{"compound": "Al5C3N", "space_group": "P63mc", "system": "-1% uniaxial strain along [11-20]", "observed": "unstrained Al5C3N (alloy, P63/mmc): band gap 2.2 eV", "method": "vdW-DF3-opt2", "theoretical band gap [eV]": 0.73}
{"compound": "W2Se3Te", "space_group": "P3m1", "method": "rVV10", "theoretical lowest direct bandgap [eV]": 1.017}
{"compound": "Mg₅ZnSe₂Te₄", "space_group": "P3m1", "method": "PBEsol", "average electron effective mass [m0]": 0.15}
{"compound": "Cs3KAu2P2", "space_group": "Pm", "method": "SOGGA11", "average electron effective mass [m0]": 0.44}